{"formula": "MgSnN2", "sg": "R-3m", "xc": "rev-vdW-DF2", "conduction-band effective mass [m_0]": 0.16}
{"formula": "niobium iron antimonide half-Heusler", "case": "under 3 GPa", "xc": "GW (G0W0 from PBE)", "calculated band gap [eV]": 0.35, "measured": "NbFeSb (F-43m) at ambient pressure: band gap 0.51 eV (at an unstated temperature, from high-temperature transport measurements)"}
{"formula": "NiAs-type CuSn", "case": "under 6 GPa", "xc": "DFT-PBEsol", "lowest q = 0 optical phonon frequency ν_opt (minus sign if imaginary) [cm^-1]": 131.5, "ρab (phonon-limited, 300 K) [μΩ·cm]": 4.334, "e-ph resistivity at 300 K (I ∥ c) [μΩ·cm]": 5.700, "EPC constant λ": 0.282, "electron mean free path λ (300 K) [nm]": 19.94}
{"formula": "rock salt titanium carbide", "sg": "Fm-3m", "case": "(001) in-plane biaxial strain of -0.8%", "xc": "GFN1-xTB (tight binding)", "total energy per atom referenced to zero strain [meV per atom]": 1.970, "average in-plane stress (tensile positive) [GPa]": -4.171}